Relaxed structures from a DFT study of Al on Ta's site in SrBi2Ta2O9 (Cmc21)

They can include metastable forms and reference structures, such as a clean host or a free molecule. Learned potentials proposed many of the starting structures, and made any amorphous part.

A periodic cell (AlBi16O72Sr8Ta15, charge -1, net moment 1 μB), relaxed in HSE06 with forces of up to 0.11 eV/Å left:
112
Lattice="0 0 -11.1166 0 11.1055 -5.5583 12.5713 -2.7764 0" pbc="T T T"
O 10.47 8.381 -15.522
O 1.677 8.334 -15.443
O 6.259 8.48 -15.112
O 12.564 3.91 -14.091
O 8.664 4.551 -14.14
O 3.923 7.312 -14.131
Ta 10.515 4.177 -14.018
Ta 2.079 6.895 -14.035
Sr 0.038 9.746 -14.015
Bi 5.006 3.986 -13.467
Bi 5.007 9.509 -13.454
Bi 7.55 6.754 -13.436
O 10.503 2.699 -12.745
O 2.084 5.505 -12.69
O 1.68 8.297 -12.673
O 10.451 8.251 -12.747
O 1.676 2.74 -12.648
O 10.892 5.5 -12.643
O 6.244 2.622 -12.359
O 6.315 5.396 -12.344
O 6.251 8.179 -12.337
O 8.656 1.012 -11.351
O 3.938 3.772 -11.399
O 3.921 9.335 -11.368
O 0.024 4.372 -11.263
O 8.654 6.54 -11.347
O 12.555 7.183 -11.312
Ta 2.078 9.77 -11.335
Sr 0.041 1.379 -11.191
Ta 10.493 1.374 -11.238
Ta 2.088 4.106 -11.175
Sr 0.044 6.923 -11.231
Ta 10.5 6.927 -11.234
Bi 5.016 1.593 -10.751
Bi 7.542 -1.177 -10.655
Bi 7.524 4.362 -10.671
Bi 4.995 7.162 -10.66
O 10.473 2.837 -9.969
O 10.465 8.386 -9.96
O 2.004 0.017 -9.865
O 10.882 0.036 -9.872
O 2.123 5.578 -9.92
O 10.894 5.588 -9.869
O 1.688 8.35 -9.892
O 1.788 2.765 -9.829
O 6.289 0.168 -9.564
O 6.204 2.931 -9.585
O 6.3 5.706 -9.55
O 6.247 8.488 -9.555
O 8.658 -0.991 -8.589
O 3.733 1.79 -8.596
O 8.657 4.555 -8.573
O 3.933 7.327 -8.561
O 12.555 -1.609 -8.513
Ta 10.516 -1.382 -8.455
Al 1.876 1.376 -8.455
O 12.57 3.905 -8.542
Sr 0.034 4.15 -8.454
Ta 10.499 4.171 -8.462
Ta 2.07 7.007 -8.467
Sr 0.039 9.729 -8.462
Bi 7.542 1.19 -7.902
Bi 5.012 4.013 -7.892
Bi 7.543 6.75 -7.898
Bi 5 9.521 -7.871
O 10.459 2.704 -7.191
O 10.453 8.252 -7.193
O 2.058 -0.003 -7.148
O 10.864 -0.05 -7.08
O 1.654 2.739 -7.094
O 2.079 5.524 -7.15
O 10.9 5.496 -7.092
O 1.695 8.311 -7.099
O 6.304 -0.151 -6.792
O 6.204 2.603 -6.825
O 6.309 5.4 -6.789
O 6.254 8.187 -6.776
O 8.641 1.008 -5.793
O 12.542 1.634 -5.751
O 3.929 3.792 -5.792
Ta 2.063 4.079 -5.772
O 8.663 6.53 -5.802
O 12.558 7.185 -5.773
O 3.922 9.371 -5.761
Sr 0.026 1.377 -5.702
Ta 10.491 1.381 -5.68
Sr 0.045 6.918 -5.683
Ta 10.509 6.928 -5.687
Ta 2.076 9.766 -5.601
Bi 7.537 -1.185 -5.119
Bi 5.01 1.604 -5.116
Bi 7.57 4.379 -5.099
Bi 5.014 7.146 -5.105
O 10.456 2.838 -4.402
O 2.065 5.567 -4.367
O 2.084 0.019 -4.349
O 10.883 0.039 -4.309
O 1.678 2.793 -4.318
O 10.902 5.588 -4.313
O 6.307 0.156 -4.005
O 6.265 2.924 -4.008
O 6.321 5.711 -4.006
O 12.563 -1.638 -2.974
O 8.656 -0.996 -3.014
O 3.916 1.782 -3.007
Ta 10.5 -1.377 -2.899
Ta 2.074 1.397 -2.902
Sr 0.034 4.168 -2.9
Bi 7.535 1.19 -2.363
O 2.091 -0.023 -1.569
O 10.897 -0.051 -1.524
O 6.295 -0.122 -1.22

A periodic cell (AlBi16O72Sr8Ta15, charge +2), relaxed in HSE06 with forces of up to 0.18 eV/Å left:
112
Lattice="0 0 -11.1166 0 11.1055 -5.5583 12.5713 -2.7764 0" pbc="T T T"
O 1.753 8.351 -15.451
O 10.432 8.401 -15.535
O 6.34 8.507 -15.071
O 8.677 4.507 -14.133
O 0.019 6.715 -14.136
O 3.959 7.329 -14.086
Ta 10.558 4.176 -14.012
Ta 2.113 6.896 -14.008
Sr 0.044 9.708 -14.026
Bi 7.543 6.836 -13.524
Bi 4.996 9.509 -13.417
Bi 5.036 3.974 -13.344
O 10.541 2.695 -12.767
O 10.372 8.237 -12.756
O 1.711 2.733 -12.659
O 2.08 5.494 -12.712
O 1.683 8.284 -12.664
O 10.897 5.497 -12.649
O 6.239 2.545 -12.258
O 6.381 5.432 -12.335
O 6.265 8.182 -12.34
O 8.697 0.966 -11.441
O 3.961 3.814 -11.401
O 3.944 9.377 -11.412
Bi 4.952 1.071 -11.325
O 0.033 4.361 -11.273
O 8.659 6.434 -11.262
O 12.523 7.184 -11.286
Ta 2.1 9.761 -11.333
Sr 0.039 1.385 -11.226
Ta 10.536 1.379 -11.236
Ta 2.114 4.067 -11.155
Sr 0.067 6.905 -11.227
Ta 10.566 6.947 -11.225
Bi 7.758 4.579 -10.747
Bi 5.052 7.023 -10.696
Bi 7.621 -1.127 -10.638
O 10.49 2.846 -9.983
O 10.426 8.401 -9.983
O 10.867 0.034 -9.879
O 2.045 0.056 -9.86
O 2.133 5.571 -9.931
O 10.914 5.584 -9.87
O 1.721 8.36 -9.901
O 6.282 0.336 -9.794
O 1.782 2.732 -9.825
O 6.309 5.567 -9.556
O 6.294 8.408 -9.601
O 4.466 2.069 -8.826
O 8.619 -0.92 -8.605
O 8.682 4.575 -8.584
O 3.986 7.279 -8.575
O 12.491 -1.63 -8.529
Ta 10.501 -1.384 -8.453
Al 1.736 1.339 -8.483
Sr 0.049 4.16 -8.477
Ta 10.528 4.19 -8.461
O 0.039 6.706 -8.543
Ta 2.077 7.002 -8.483
Sr 0.073 9.737 -8.45
O 3.703 1.471 -8.063
Bi 4.982 9.361 -8.019
Bi 7.633 1.188 -7.824
Bi 7.645 6.824 -7.828
Bi 5.084 4.222 -7.679
O 1.933 -0.05 -7.164
O 10.522 2.693 -7.215
O 2.096 5.524 -7.178
O 10.51 8.265 -7.217
O 10.872 -0.059 -7.09
O 1.76 2.703 -7.135
O 10.924 5.503 -7.091
O 1.774 8.322 -7.101
O 6.32 -0.106 -6.814
O 6.318 2.726 -6.823
O 6.286 8.224 -6.793
O 6.312 5.551 -6.703
O 8.659 1.036 -5.858
O 3.997 3.932 -5.877
O 8.672 6.595 -5.857
Ta 2.07 4.128 -5.764
O 0.043 4.364 -5.798
O 3.983 9.55 -5.791
Sr 0.074 1.395 -5.693
Ta 10.529 1.387 -5.696
Sr 0.076 6.944 -5.683
Ta 10.541 6.942 -5.685
O 0.005 9.958 -5.739
Ta 2.107 9.775 -5.595
Bi 7.586 -1.247 -5.118
Bi 5.128 1.574 -5.086
Bi 5.074 7.189 -5.07
Bi 7.642 4.346 -4.994
O 2.112 0.021 -4.369
O 10.503 2.838 -4.434
O 2.098 5.575 -4.394
O 10.901 0.058 -4.335
O 1.808 2.803 -4.336
O 10.873 5.596 -4.326
O 6.366 0.125 -4.06
O 6.35 2.904 -3.969
O 6.373 5.765 -3.986
O 8.672 -0.952 -3.039
O 0.008 1.166 -3.047
Ta 10.546 -1.36 -2.908
Ta 2.118 1.393 -2.91
O 3.989 1.682 -2.914
Sr 0.076 4.17 -2.884
Bi 7.664 1.179 -2.409
O 2.048 -0.01 -1.577
O 10.936 -0.049 -1.547
O 6.288 -0.125 -1.367

A periodic cell (AlBi16O72Sr8Ta15, charge +2, net moment 2 μB), relaxed in HSE06 with forces of up to 0.21 eV/Å left:
112
Lattice="0 0 -11.1166 0 11.1055 -5.5583 12.5713 -2.7764 0" pbc="T T T"
O 10.418 8.405 -15.529
O 1.773 8.362 -15.441
O 6.37 8.471 -15.082
O 8.671 4.524 -14.14
O 0.008 6.737 -14.12
O 3.967 7.298 -14.072
Ta 10.556 4.181 -14.004
Ta 2.12 6.888 -14.009
Sr 0.039 9.706 -14.018
Bi 7.57 6.813 -13.527
Bi 5.013 9.475 -13.431
Bi 5.043 3.966 -13.331
O 10.543 2.702 -12.759
O 2.068 5.511 -12.686
O 10.354 8.243 -12.744
O 1.69 8.304 -12.666
O 1.726 2.744 -12.649
O 10.885 5.505 -12.64
O 6.24 2.511 -12.305
O 6.381 5.424 -12.334
O 6.279 8.164 -12.339
O 8.699 0.967 -11.452
Bi 4.97 0.98 -11.389
O 3.967 3.842 -11.383
O 3.947 9.411 -11.427
O 0.033 4.35 -11.256
O 12.523 7.181 -11.291
Ta 2.103 9.771 -11.339
Sr 0.033 1.397 -11.218
Ta 10.532 1.383 -11.228
O 8.667 6.421 -11.246
Sr 0.078 6.91 -11.226
Ta 10.568 6.948 -11.217
Ta 2.119 4.072 -11.141
Bi 7.762 4.573 -10.732
Bi 5.075 7.001 -10.714
Bi 7.651 -1.153 -10.647
O 10.493 2.855 -9.977
O 10.437 8.404 -9.976
O 10.848 0.041 -9.867
O 2.122 5.573 -9.916
O 10.926 5.591 -9.86
O 1.745 8.367 -9.895
O 2.036 0.072 -9.831
O 6.299 0.292 -9.837
O 1.798 2.735 -9.794
O 6.331 5.594 -9.558
O 6.29 8.42 -9.619
O 4.565 1.928 -8.922
O 8.606 -0.934 -8.612
O 8.688 4.585 -8.58
O 3.997 7.263 -8.575
O 12.464 -1.628 -8.528
Al 1.672 1.357 -8.451
Sr 0.031 4.177 -8.469
Ta 10.534 4.198 -8.454
O 0.05 6.721 -8.527
Ta 2.083 7.009 -8.472
Ta 10.475 -1.38 -8.441
Sr 0.083 9.741 -8.441
O 3.88 1.308 -8.162
Bi 4.984 9.331 -8.059
Bi 7.629 1.209 -7.823
Bi 7.647 6.814 -7.828
Bi 4.995 4.306 -7.66
O 10.516 2.702 -7.217
O 2.104 5.53 -7.162
O 10.503 8.27 -7.208
O 10.851 -0.059 -7.081
O 1.926 -0.002 -7.144
O 1.739 2.723 -7.122
O 10.927 5.51 -7.084
O 1.8 8.336 -7.089
O 6.226 2.707 -6.946
O 6.33 -0.119 -6.838
O 6.27 8.207 -6.805
O 6.315 5.551 -6.684
O 8.646 1.069 -5.869
O 3.982 3.958 -5.802
Ta 2.06 4.108 -5.768
O 0.012 4.397 -5.785
O 8.674 6.585 -5.846
O 3.992 9.626 -5.777
Sr 0.049 1.392 -5.676
Ta 10.533 1.404 -5.685
Ta 10.541 6.949 -5.677
Sr 0.087 6.956 -5.668
O 0.007 9.967 -5.725
Ta 2.112 9.797 -5.574
Bi 7.573 -1.232 -5.147
Bi 5.095 1.579 -5.076
Bi 5.101 7.159 -5.075
Bi 7.652 4.345 -5.008
O 2.09 0.018 -4.352
O 10.48 2.851 -4.423
O 2.06 5.58 -4.372
O 10.882 0.067 -4.328
O 1.772 2.805 -4.329
O 10.873 5.606 -4.317
O 6.364 0.137 -4.081
O 6.341 2.907 -4.016
O 6.383 5.75 -3.981
O 8.668 -0.951 -3.04
O 0.001 1.173 -3.033
O 3.979 1.67 -2.954
Ta 10.537 -1.357 -2.901
Ta 2.101 1.395 -2.905
Sr 0.077 4.181 -2.877
Bi 7.688 1.174 -2.434
O 2.035 0.011 -1.557
O 10.933 -0.045 -1.54
O 6.324 -0.167 -1.417

A periodic cell (AlBi16O72Sr8Ta15, charge +4, net moment 2 μB), relaxed in HSE06 with forces of up to 0.41 eV/Å left:
112
Lattice="0 0 -11.1166 0 11.1055 -5.5583 12.5713 -2.7764 0" pbc="T T T"
O 10.54 8.385 -15.473
O 1.641 8.444 -15.423
O 6.307 8.282 -15.013
O 8.631 4.531 -14.066
O 0.07 6.721 -14.065
Sr 12.499 6.995 -14.05
O 3.916 7.727 -14.119
Ta 10.467 4.195 -14.005
Ta 2.057 6.993 -14.031
Bi 4.985 3.913 -13.471
Bi 7.521 6.621 -13.483
Bi 5.198 9.401 -13.484
O 2.236 5.546 -12.767
O 10.486 2.766 -12.702
O 10.896 5.576 -12.65
O 10.536 8.319 -12.696
O 1.709 2.74 -12.646
O 1.684 8.326 -12.621
O 6.209 2.621 -12.27
O 6.268 5.39 -12.255
O 6.227 8.117 -12.264
O 3.777 9.931 -12.048
O 0.233 10.135 -11.457
O 0.032 4.46 -11.4
O 8.627 1.027 -11.287
O 3.91 3.69 -11.305
Sr 12.543 4.149 -11.257
Ta 2.021 4.16 -11.291
O 8.626 6.619 -11.268
Ta 10.41 6.953 -11.257
Sr 12.553 -1.367 -11.234
Ta 10.456 1.385 -11.236
Ta 2.046 9.664 -11.206
Bi 7.414 -1.289 -10.641
Bi 4.803 1.754 -10.649
Bi 7.515 4.217 -10.643
Bi 5.073 6.893 -10.609
O 2.28 0.15 -10.008
O 2.162 5.68 -10.032
O 10.925 0.058 -9.88
O 10.512 2.831 -9.931
O 1.602 2.946 -9.873
O 10.964 5.638 -9.915
O 1.878 8.442 -9.854
O 10.57 8.374 -9.934
O 6.243 2.817 -9.503
O 6.265 5.549 -9.511
O 6.247 8.347 -9.524
O 5.883 -0.27 -9.332
O 2.415 0.003 -8.717
O 8.693 -1.008 -8.551
O 3.783 2.153 -8.57
O 8.69 4.566 -8.586
O 0.049 6.753 -8.63
Ta 10.534 -1.344 -8.459
O 0.117 1.208 -8.487
Al 1.892 1.896 -8.48
Ta 10.531 4.217 -8.478
Ta 2.117 6.829 -8.491
Sr 12.518 6.99 -8.455
O 3.948 7.24 -8.462
Sr 12.495 1.462 -8.427
Bi 7.552 1.079 -7.792
Bi 5.019 3.808 -7.773
Bi 7.562 6.673 -7.846
Bi 5.017 9.444 -7.825
O 2.045 5.475 -7.189
O 10.883 0.031 -7.087
O 10.58 2.799 -7.144
O 10.93 5.564 -7.104
O 1.629 8.254 -7.139
O 10.548 8.298 -7.145
O 1.658 2.776 -6.983
O 6.317 -0.289 -6.725
O 6.278 2.539 -6.682
O 6.285 5.334 -6.739
O 6.283 8.143 -6.658
O 8.636 1.109 -5.865
O 3.949 3.843 -5.832
O 8.662 6.594 -5.804
O 3.9 9.2 -5.798
Ta 2.042 9.527 -5.834
Sr 12.531 -1.308 -5.66
Ta 10.484 1.409 -5.67
Ta 2.077 4.137 -5.653
Sr 12.524 4.131 -5.657
Ta 10.488 6.944 -5.673
O 0.057 10.013 -5.711
O 0.009 4.432 -5.633
Bi 7.498 4.199 -5.07
Bi 4.993 7.031 -5.127
Bi 7.53 -1.365 -5.009
Bi 5 1.417 -5.01
O 2.236 0.139 -4.487
O 10.47 2.86 -4.356
O 2.226 5.731 -4.421
O 10.811 0.054 -4.306
O 10.88 5.588 -4.31
O 1.763 2.886 -4.236
O 6.272 5.582 -3.957
O 6.281 0.024 -3.942
O 6.26 2.82 -3.928
O 8.632 -1.13 -2.967
O 0.054 1.174 -2.998
O 3.954 1.762 -2.956
Ta 10.48 -1.372 -2.891
Ta 2.087 1.385 -2.904
Sr 12.54 1.401 -2.902
Bi 7.475 1.157 -2.238
O 2.127 -0.056 -1.58
O 10.865 -0.014 -1.539
O 6.269 -0.196 -1.121

A periodic cell (AlBi16O72Sr8Ta15, charge +4), relaxed in DD-RSH-CAM with forces of up to 0.14 eV/Å left:
112
Lattice="0 0 -11.1166 0 11.1055 -5.5583 12.5713 -2.7764 0" pbc="T T T"
O 1.694 8.343 -15.464
O 10.488 8.367 -15.509
O 6.023 8.756 -15.053
O 8.686 4.501 -14.182
O 0.044 6.703 -14.128
Sr 12.533 6.996 -14.077
Ta 10.556 4.164 -14.048
O 3.904 7.591 -13.971
Ta 1.997 7.001 -13.946
Bi 4.981 3.971 -13.362
Bi 7.692 6.584 -13.432
Bi 5.145 9.139 -13.252
O 10.516 2.729 -12.754
O 10.929 5.516 -12.71
O 2.075 5.565 -12.711
O 10.437 8.264 -12.743
O 1.58 8.352 -12.677
O 6.465 5.232 -12.405
O 6.162 2.529 -12.244
O 6.358 7.942 -12.242
O 3.911 9.448 -11.673
O 8.695 0.895 -11.438
O 3.88 3.748 -11.434
Ta 2 9.854 -11.373
Sr 12.557 -1.408 -11.261
Ta 10.541 1.381 -11.25
O 12.561 1.609 -11.329
O 8.701 6.317 -11.343
O 12.55 7.205 -11.274
Ta 2.042 4.09 -11.183
Sr 0.034 6.925 -11.212
Ta 10.544 6.92 -11.241
Bi 4.951 1.552 -10.829
Bi 7.598 -1.025 -10.717
Bi 7.652 4.464 -10.651
Bi 4.997 7.015 -10.472
O 10.465 2.808 -9.959
O 10.412 8.348 -9.975
O 1.786 8.377 -9.951
O 2.063 0.044 -9.889
O 10.879 0.028 -9.918
O 1.693 2.723 -9.925
O 2.073 5.537 -9.919
O 10.922 5.575 -9.906
O 6.444 0.436 -9.749
O 6.362 5.706 -9.589
O 6.233 8.454 -9.496
O 5.748 3.034 -9.363
O 8.662 -0.902 -8.618
Al 1.768 1.305 -8.607
O 8.706 4.62 -8.582
O 0.013 6.738 -8.61
O 12.526 -1.546 -8.517
Ta 10.513 -1.38 -8.477
Sr 0.046 4.185 -8.49
Ta 10.536 4.185 -8.469
Ta 2.046 7.025 -8.495
O 3.941 7.25 -8.543
Sr 0.048 9.737 -8.479
Bi 7.575 1.02 -7.915
O 3.285 2.321 -7.851
Bi 7.546 6.695 -7.832
Bi 4.949 9.464 -7.793
Bi 5.071 3.725 -7.617
O 2.056 2.762 -7.27
O 1.894 0.03 -7.2
O 10.582 2.737 -7.168
O 10.557 8.296 -7.189
O 10.867 -0.018 -7.12
O 10.931 5.529 -7.126
O 2.013 5.589 -7.148
O 1.696 8.339 -7.145
O 6.197 -0.341 -7.029
O 6.234 5.259 -6.903
O 6.175 8.093 -6.691
O 6.217 2.408 -6.647
O 3.998 4.045 -5.945
O 8.68 6.519 -5.873
O 8.663 0.998 -5.791
O 0.148 4.253 -5.847
O 3.883 9.356 -5.818
Ta 10.458 1.349 -5.718
Sr 0.067 1.447 -5.729
Ta 10.504 6.921 -5.712
Sr 0.009 6.955 -5.73
O 0.005 9.94 -5.735
Ta 2.069 4.295 -5.65
Ta 2.035 9.758 -5.622
Bi 4.968 7.221 -5.084
Bi 7.526 4.314 -4.985
Bi 7.595 -1.311 -4.92
Bi 4.988 1.476 -4.908
O 2.138 0.048 -4.406
O 10.905 0.025 -4.367
O 1.865 2.824 -4.391
O 10.615 2.793 -4.411
O 2.179 5.636 -4.353
O 10.885 5.571 -4.358
O 6.39 5.839 -4.06
O 6.347 0.133 -4.023
O 6.213 2.93 -3.913
O 0.01 1.169 -3.104
O 8.67 -1.016 -3.049
Ta 10.557 -1.373 -2.929
Ta 2.074 1.411 -2.897
O 3.939 1.711 -2.9
Sr 0.001 4.165 -2.907
Bi 7.544 1.191 -2.303
O 2.018 -0.004 -1.596
O 10.917 -0.041 -1.592
O 1.643 2.768 -1.602
O 6.287 -0.162 -1.245

A periodic cell (AlBi16O72Sr8Ta15, charge +3, net moment 1 μB), relaxed in DD-RSH-CAM with forces of up to 0.41 eV/Å left:
112
Lattice="0 0 -11.1166 0 11.1055 -5.5583 12.5713 -2.7764 0" pbc="T T T"
O 10.497 8.34 -15.511
O 6.228 8.466 -15.015
O 8.705 4.475 -14.152
O 0.083 6.701 -14.107
Sr 12.51 6.973 -14.072
O 3.921 7.724 -14.072
Ta 10.551 4.158 -14.041
Ta 2.038 7.032 -13.938
Bi 4.997 4.027 -13.446
Bi 7.649 6.619 -13.358
Bi 5.235 9.328 -13.392
O 10.566 2.729 -12.735
O 10.925 5.523 -12.699
O 2.16 5.584 -12.702
O 10.519 8.28 -12.733
O 1.584 8.351 -12.668
O 6.169 2.584 -12.386
O 6.374 5.302 -12.324
O 6.332 8.062 -12.273
O 3.9 9.574 -11.853
O 3.92 3.681 -11.432
O 8.694 6.493 -11.351
Ta 2.007 9.86 -11.398
Sr 12.537 -1.394 -11.3
O 8.642 1.028 -11.314
Ta 10.474 1.369 -11.25
O 0.057 4.359 -11.302
Ta 2.049 4.077 -11.183
Sr 0.033 6.918 -11.222
Ta 10.512 6.925 -11.248
O 0.01 9.954 -11.227
Bi 4.973 1.664 -10.907
Bi 7.475 -1.135 -10.57
Bi 7.533 4.267 -10.585
Bi 5.053 7.012 -10.505
O 2.079 0.007 -9.957
O 1.868 8.372 -9.965
O 10.465 8.367 -9.962
O 10.855 0.025 -9.923
O 1.767 2.7 -9.893
O 10.539 2.803 -9.95
O 2.136 5.525 -9.918
O 10.898 5.566 -9.903
O 6.179 2.789 -9.603
O 6.311 5.623 -9.517
O 6.242 8.457 -9.522
O 6.026 -0.074 -9.363
Al 1.69 1.181 -8.709
O 12.504 -1.561 -8.623
O 8.646 -1.025 -8.63
O 8.679 4.5 -8.562
O 0.065 6.74 -8.618
Ta 10.486 -1.377 -8.489
Sr 12.561 1.424 -8.506
Ta 10.521 4.191 -8.489
Ta 2.083 7.003 -8.518
O 3.982 7.269 -8.53
Sr 0.052 9.732 -8.512
Bi 7.392 1.175 -7.899
Bi 5.038 4.082 -7.752
Bi 7.589 6.759 -7.769
Bi 4.961 9.471 -7.765
O 3.031 2.164 -7.721
O 1.796 0.016 -7.249
O 1.988 2.713 -7.203
O 10.645 2.752 -7.175
O 2.106 5.533 -7.159
O 1.702 8.311 -7.155
O 10.536 8.304 -7.182
O 10.875 -0.022 -7.13
O 10.919 5.528 -7.144
O 6.269 -0.286 -6.799
O 6.155 2.556 -6.809
O 6.316 5.414 -6.729
O 6.241 8.16 -6.673
O 8.664 1.134 -5.874
O 8.688 6.557 -5.858
O 3.966 3.894 -5.806
O 0.156 4.3 -5.835
O 3.894 9.294 -5.821
O 0.003 9.944 -5.787
Sr 12.56 -1.36 -5.698
Ta 10.475 1.374 -5.737
Sr 0 6.931 -5.74
Ta 10.536 6.927 -5.712
Ta 2.046 9.706 -5.674
Ta 2.135 4.33 -5.585
Bi 5.026 7.107 -5.074
Bi 7.54 -1.279 -4.976
Bi 4.994 1.575 -4.998
Bi 7.556 4.319 -5.021
O 10.861 0.031 -4.37
O 2.146 0.077 -4.447
O 1.778 2.829 -4.38
O 10.628 2.796 -4.402
O 10.897 5.556 -4.363
O 1.659 8.346 -4.366
O 2.249 5.682 -4.326
O 6.338 0.163 -3.99
O 6.242 2.935 -3.968
O 6.352 5.713 -3.983
O 0.005 1.184 -3.055
O 8.649 -1.034 -3.017
O 3.926 1.777 -2.986
Ta 10.513 -1.375 -2.932
Ta 2.077 1.415 -2.922
Sr 12.555 1.383 -2.897
Bi 7.508 1.16 -2.32
O 2.068 -0.036 -1.644
O 10.872 -0.018 -1.576
O 1.672 2.759 -1.592
O 6.234 -0.07 -1.135

A periodic cell (AlBi16O72Sr8Ta15, charge +2, net moment 2 μB), relaxed in DD-RSH-CAM with forces of up to 0.15 eV/Å left:
112
Lattice="0 0 -11.1166 0 11.1055 -5.5583 12.5713 -2.7764 0" pbc="T T T"
O 1.762 8.373 -15.457
O 10.473 8.382 -15.505
O 6.377 8.439 -15.07
O 8.693 4.51 -14.145
O 0.003 6.756 -14.134
O 3.945 7.267 -14.1
Ta 10.577 4.185 -14.005
Ta 2.104 6.893 -14.023
Sr 0.037 9.718 -14.028
Bi 7.566 6.796 -13.504
Bi 5.036 9.467 -13.387
Bi 5.057 3.955 -13.252
O 10.57 2.74 -12.729
O 1.746 2.759 -12.668
O 2.015 5.534 -12.693
O 10.888 5.53 -12.667
O 1.69 8.321 -12.685
O 10.388 8.278 -12.719
O 6.206 2.471 -12.284
O 6.417 5.393 -12.327
O 6.25 8.105 -12.336
O 8.721 0.96 -11.458
O 3.921 9.459 -11.452
Bi 4.984 0.886 -11.372
O 3.942 3.922 -11.367
Ta 2.084 9.781 -11.356
O 0.028 4.335 -11.267
O 8.687 6.428 -11.261
O 12.522 7.176 -11.31
Sr 0.032 1.402 -11.232
Ta 10.549 1.384 -11.228
Sr 0.083 6.915 -11.245
Ta 10.583 6.956 -11.222
Ta 2.095 4.082 -11.145
Bi 7.807 4.603 -10.699
Bi 5.085 6.968 -10.695
Bi 7.66 -1.196 -10.598
O 10.525 2.832 -9.951
O 10.859 0.03 -9.889
O 2.067 5.573 -9.913
O 10.931 5.579 -9.89
O 1.737 8.372 -9.912
O 10.474 8.382 -9.947
O 1.991 0.076 -9.841
O 6.29 0.22 -9.848
O 1.78 2.739 -9.812
O 6.374 5.639 -9.581
O 6.235 8.448 -9.635
O 4.489 1.978 -8.954
O 8.628 -0.964 -8.642
O 8.718 4.607 -8.595
O 3.973 7.259 -8.581
O 12.464 -1.603 -8.523
Al 1.649 1.363 -8.462
Sr 0.026 4.19 -8.476
Ta 10.554 4.211 -8.456
O 0.043 6.755 -8.541
Ta 2.056 7.017 -8.485
Sr 0.081 9.754 -8.457
Ta 10.493 -1.373 -8.443
O 3.943 1.254 -8.202
Bi 4.944 9.263 -8.036
Bi 7.611 1.211 -7.767
Bi 7.663 6.808 -7.759
Bi 5.044 4.275 -7.621
O 1.901 0.015 -7.157
O 10.551 2.751 -7.187
O 2.043 5.55 -7.166
O 10.543 8.316 -7.182
O 10.842 -0.026 -7.11
O 1.743 2.735 -7.142
O 10.931 5.543 -7.109
O 1.797 8.351 -7.111
O 6.222 2.676 -6.936
O 6.382 -0.194 -6.842
O 6.223 8.157 -6.813
O 6.364 5.513 -6.668
O 8.662 1.099 -5.885
O 8.699 6.626 -5.852
O 3.958 4.008 -5.831
Ta 2.044 4.115 -5.784
O 0.004 4.377 -5.797
O 3.96 9.664 -5.785
Sr 0.049 1.399 -5.695
Ta 10.547 1.409 -5.687
Sr 0.086 6.955 -5.684
Ta 10.562 6.952 -5.675
O 0.009 9.96 -5.744
Ta 2.087 9.804 -5.583
Bi 7.563 -1.237 -5.09
Bi 5.072 1.563 -4.977
Bi 7.65 4.301 -4.95
Bi 5.119 7.12 -5.018
O 2.038 0.024 -4.366
O 10.878 0.055 -4.354
O 1.764 2.813 -4.352
O 10.507 2.827 -4.4
O 2.019 5.581 -4.378
O 10.88 5.594 -4.342
O 6.387 0.157 -4.076
O 6.315 2.924 -3.998
O 6.415 5.744 -3.969
O 8.683 -0.945 -3.033
O 0.004 1.21 -3.041
O 3.957 1.637 -3.021
Ta 10.55 -1.348 -2.902
Ta 2.074 1.398 -2.921
Sr 0.079 4.188 -2.889
Bi 7.699 1.139 -2.366
O 2 0.03 -1.57
O 10.937 -0.014 -1.569
O 6.333 -0.192 -1.414
